With PBEsol, we obtain for CuO [P4_2/mmc] ((100) biaxial strain, ε = +4.5%) a c-axis lattice parameter of 5.356 Å, a ρ of 5.844 g cm⁻³, a mean NN distance of 1.962 Å, a smallest first-neighbour distance of oxygen of 1.945 Å, a distance from oxygen to the furthest atom in its first coordination sphere of 2.010 Å and a strain along the (100) plane normal of -4.300 %. Experiment gives unstrained CuO (tenorite, C2/c) a density of 6.4 g/cm³.
Calculations on NbSiC2 [R3m] (under uniaxial strain of -1.5% in the [1-100] direction) with PBEsol yield a c-axis lattice parameter of 16.62 Å, a ρ of 5.002 g cm⁻³, a mean NN distance of 1.945 Å, a smallest first-neighbour distance of niobium of 2.036 Å, a distance from niobium to the furthest atom in its first coordination sphere of 2.158 Å and a mean transverse strain ε_trans of 0.366 %.
Calculations on PtNi3Cu2Al4 [P3m1] ((10-10) biaxial strain, ε = +1%) with PBEsol yield a c-axis lattice parameter of 9.908 Å, a ρ of 7.313 g cm⁻³, a mean NN distance of 2.397 Å, a smallest first-neighbour distance of platinum of 2.530 Å, a distance from platinum to the furthest atom in its first coordination sphere of 2.790 Å and a strain along the (10-10) plane normal of -0.957 %.
Calculations on MgCoTi2O6 [R3] (under uniaxial strain of +3.6% in the [1-100] direction) with PBE yield a c-axis lattice parameter of 13.90 Å, a ρ of 4.301 g cm⁻³, a mean NN distance of 1.917 Å, a smallest first-neighbour distance of oxygen of 1.871 Å, a distance from oxygen to the furthest atom in its first coordination sphere of 2.271 Å and a mean transverse strain ε_trans of -1.132 %.
Calculations on KSc2CuO4 [C2/m] (at 2 GPa) with PBEsol (remark: doubtful) yield a c-axis lattice parameter of 5.462 Å.
With r2SCAN+D3(BJ), we obtain for SiH [P-3m1] ((0001) biaxial strain, ε = -1%) (remark: doubtful) a c-axis lattice parameter of 4.989 Å. Experimentally, unstrained SiH (P-3m1) has a = 3.83, c = 5.4 Å (diffraction).
With PBEsol, we obtain for V2FeAu [P4/mmm] (remark: doubtful) a c-axis lattice parameter of 5.466 Å, a mean NN distance of 2.442 Å and a distance from iron to the furthest atom in its first coordination sphere of 2.733 Å.
With LDA, we obtain for ordered Ge0.5Si2.5N4 [I-4] (under uniaxial strain of +1.5% in the [110] direction) a c-axis lattice parameter of 6.455 Å, a ρ of 3.934 g cm⁻³, a mean NN distance of 1.745 Å, a smallest first-neighbour distance of germanium of 1.824 Å, a distance from germanium to the furthest atom in its first coordination sphere of 1.829 Å and a mean transverse strain ε_trans of -0.386 %.
With r2SCAN, we obtain for D023 HfAl3 ((100) biaxial strain, ε = +0.75%) a c-axis lattice parameter of 17.18 Å, a ρ of 6.332 g cm⁻³, a mean NN distance of 2.815 Å, a smallest first-neighbour distance of aluminum of 2.814 Å, a distance from aluminum to the furthest atom in its first coordination sphere of 3.004 Å and a strain along the (100) plane normal of -0.404 %. As measured, unstrained HfAl3 (I4/mmm) has a = 3.988, c = 17.14 Å (powder X-ray diffraction) and a density of 6.31 g/cm³ (X-ray).
With r2SCAN, we obtain for anatase TiO2 [I4_1/amd] ((100) biaxial strain, ε = -1.6%) a c-axis lattice parameter of 9.437 Å, a ρ of 3.934 g cm⁻³, a mean NN distance of 1.921 Å, a smallest first-neighbour distance of oxygen of 1.907 Å, a distance from oxygen to the furthest atom in its first coordination sphere of 2.003 Å and a strain along the (100) plane normal of 1.288 %. In experiments on unstrained TiO2 (anatase, I41/amd), a = 3.784, c = 9.515 Å and the density is 3.9 g/cm³ (theoretical density).
With PBE, we obtain for LiAg3Cl2Br2 [P4mm] (under uniaxial strain of -1% in the [100] direction) a c-axis lattice parameter of 11.41 Å, a ρ of 5.083 g cm⁻³, a mean NN distance of 2.696 Å, a smallest first-neighbour distance of chlorine of 2.449 Å, a distance from chlorine to the furthest atom in its first coordination sphere of 2.838 Å and a mean transverse strain ε_trans of 0.444 %.
With rev-vdW-DF2, we obtain for PbZnTe2 [P-6m2] (remark: doubtful) a c-axis lattice parameter of 18.71 Å.
With PBE, we obtain for Na2TaBiO6 [P4/mmm] (under uniaxial strain of -1% in the [100] direction) a c-axis lattice parameter of 8.178 Å, a ρ of 6.544 g cm⁻³, a mean NN distance of 2.161 Å, a smallest first-neighbour distance of bismuth of 2.020 Å, a distance from bismuth to the furthest atom in its first coordination sphere of 2.130 Å and a mean transverse strain ε_trans of 0.082 %.
Calculations on YSc2AlN4 [I4/mmm] (under uniaxial strain of +3% in the [100] direction) with PBEsol yield a c-axis lattice parameter of 8.723 Å, a ρ of 4.664 g cm⁻³, a mean NN distance of 2.125 Å, a smallest first-neighbour distance of scandium of 2.173 Å, a distance from scandium to the furthest atom in its first coordination sphere of 2.359 Å and a mean transverse strain ε_trans of -0.568 %.
Calculations on MnCoPt6 [P4mm] (+1% uniaxial strain along [100]) with PBEsol yield a c-axis lattice parameter of 7.686 Å, a ρ of 18.59 g cm⁻³, a mean NN distance of 2.703 Å, a smallest first-neighbour distance of cobalt of 2.681 Å, a distance from cobalt to the furthest atom in its first coordination sphere of 2.738 Å and a mean transverse strain ε_trans of -0.345 %.
Calculations on YSi2NbO8 [I-4] ((100) biaxial strain, ε = +0.75%) with PBEsol yield a c-axis lattice parameter of 10.68 Å, a ρ of 5.073 g cm⁻³, a mean NN distance of 1.742 Å, a smallest first-neighbour distance of silicon of 1.657 Å, a distance from silicon to the furthest atom in its first coordination sphere of 1.670 Å and a strain along the (100) plane normal of -0.624 %.
Calculations on LiSbO2 [P4mm] (under uniaxial strain of +1.6% in the [110] direction) with rev-vdW-DF2 (remark: doubtful) yield a c-axis lattice parameter of 3.970 Å.
With PBE, we obtain for ordered AlP0.5Sb0.5 [P-4m2] (under uniaxial strain of -1.2% in the [100] direction) a c-axis lattice parameter of 5.904 Å, a ρ of 3.435 g cm⁻³, a mean NN distance of 2.486 Å, a smallest first-neighbour distance of aluminum of 2.435 Å, a distance from aluminum to the furthest atom in its first coordination sphere of 2.634 Å and a mean transverse strain ε_trans of 0.293 %.
Calculations on Ga2AlP3 [I-4m2] (-0.5% uniaxial strain along [100]) with PBEsol yield a c-axis lattice parameter of 16.37 Å, a ρ of 3.559 g cm⁻³, a mean NN distance of 2.355 Å, a smallest first-neighbour distance of phosphorus of 2.352 Å, a distance from phosphorus to the furthest atom in its first coordination sphere of 2.362 Å and a mean transverse strain ε_trans of 0.122 %.
With PBEsol, we obtain for Pb2HfTiO6 [R3m] (remark: doubtful) a c-axis lattice parameter of 14.12 Å and a ⟨dNN⟩ (Hf site, 6-fold coordination) of 2.086 Å.
With PBEsol, we obtain for Ba2ZrTiO6 [P4/mmm] (-1% biaxial strain in the (100) plane) a c-axis lattice parameter of 4.065 Å, a ρ of 6.307 g cm⁻³, a mean NN distance of 2.163 Å, a smallest first-neighbour distance of barium of 2.849 Å, a distance from barium to the furthest atom in its first coordination sphere of 2.897 Å and a strain along the (100) plane normal of 0.653 %.
Calculations on InAl4GaN6 [P3m1] (+3% biaxial strain in the (10-10) plane) with LDA yield a c-axis lattice parameter of 15.93 Å, a ρ of 4.483 g cm⁻³, a mean NN distance of 1.930 Å, a smallest first-neighbour distance of indium of 2.072 Å, a distance from indium to the furthest atom in its first coordination sphere of 2.218 Å and a strain along the (10-10) plane normal of -1.938 %.
Calculations on Ta2NbN3 [R32] ((10-10) biaxial strain, ε = -0.8%) with LDA yield a c-axis lattice parameter of 8.487 Å, a ρ of 13.24 g cm⁻³, a mean NN distance of 2.189 Å, a smallest first-neighbour distance of niobium of 2.196 Å, a distance from niobium to the furthest atom in its first coordination sphere of 2.205 Å and a strain along the (10-10) plane normal of 0.491 %.
Calculations on LiOsO3 [R-3c] ((10-10) biaxial strain, ε = +3%) with PBEsol yield a c-axis lattice parameter of 13.40 Å, a ρ of 8.081 g cm⁻³, a mean NN distance of 1.932 Å, a smallest first-neighbour distance of lithium of 1.927 Å, a distance from lithium to the furthest atom in its first coordination sphere of 1.955 Å and a strain along the (10-10) plane normal of -2.619 %. Measurements on unstrained LiOsO3 (centrosymmetric R-3c) find a = 5.07, c = 13.224 Å (300 K, neutron diffraction).
With PBE, we obtain for RhCoAl2 [P4/mmm] (under uniaxial strain of -0.75% in the [100] direction) a c-axis lattice parameter of 2.956 Å, a ρ of 7.108 g cm⁻³, a mean NN distance of 2.532 Å, a smallest first-neighbour distance of aluminum of 2.532 Å, a distance from aluminum to the furthest atom in its first coordination sphere of 2.546 Å and a mean transverse strain ε_trans of 0.200 %.
With PBE, we obtain for ilmenite-type ZnTiO3 [R-3] (under uniaxial strain of +1.6% in the [11-20] direction) a c-axis lattice parameter of 14.02 Å, a ρ of 5.003 g cm⁻³, a mean NN distance of 1.916 Å, a smallest first-neighbour distance of zinc of 2.033 Å, a distance from zinc to the furthest atom in its first coordination sphere of 2.324 Å and a mean transverse strain ε_trans of -0.514 %. Measurements on unstrained ZnTiO3 (R-3) find a = 5.078, c = 13.924 Å (single crystal, single-crystal X-ray diffraction). Measurements on unstrained ZnTiO3 (R-3) find a density of 5.12 g/cm³ (298 K).
Calculations on LiMgH2 [P4/mmm] with r2SCAN (remark: doubtful) yield a c-axis lattice parameter of 3.416 Å.
With PBEsol, we obtain for BaSrZr2O6 [P4/mmm] (under uniaxial strain of +1.6% in the [100] direction) a c-axis lattice parameter of 8.289 Å, a ρ of 5.760 g cm⁻³, a mean NN distance of 2.246 Å, a smallest first-neighbour distance of oxygen of 2.047 Å, a distance from oxygen to the furthest atom in its first coordination sphere of 2.112 Å and a mean transverse strain ε_trans of -0.304 %.
With PBE, we obtain for BaIn4Si3 [P4/mmm] (under uniaxial strain of +2.4% in the [100] direction) a c-axis lattice parameter of 9.270 Å, a ρ of 5.343 g cm⁻³, a mean NN distance of 2.865 Å, a smallest first-neighbour distance of barium of 3.582 Å, a distance from barium to the furthest atom in its first coordination sphere of 3.833 Å and a mean transverse strain ε_trans of -1.085 %.
Calculations on K2NiF4-type Sr2SnO4 [I4/mmm] ((100) biaxial strain, ε = -1.2%) with PBEsol yield a c-axis lattice parameter of 12.40 Å, a ρ of 5.834 g cm⁻³, a mean NN distance of 2.122 Å, a smallest first-neighbour distance of strontium of 2.348 Å, a distance from strontium to the furthest atom in its first coordination sphere of 2.348 Å and a strain along the (100) plane normal of 0.683 %. When unstrained Sr2SnO4 (K2MgF4 type, I4/mmm) is measured, a = 4.037, c = 12.53 Å.
With LDA, we obtain for ordered Mg0.5Hg0.5Se [R3m] ((10-10) biaxial strain, ε = -1%) a c-axis lattice parameter of 20.28 Å, a ρ of 5.995 g cm⁻³, a mean NN distance of 2.563 Å, a smallest first-neighbour distance of mercury of 2.617 Å, a distance from mercury to the furthest atom in its first coordination sphere of 2.629 Å and a strain along the (10-10) plane normal of 1.117 %.
With PBEsol, we obtain for ordered Ta0.5Nb0.5N [P-6m2] ((10-10) biaxial strain, ε = +1.2%) a c-axis lattice parameter of 5.597 Å, a ρ of 11.83 g cm⁻³, a mean NN distance of 2.198 Å, a smallest first-neighbour distance of tantalum of 2.197 Å, a distance from tantalum to the furthest atom in its first coordination sphere of 2.209 Å and a strain along the (10-10) plane normal of -0.765 %.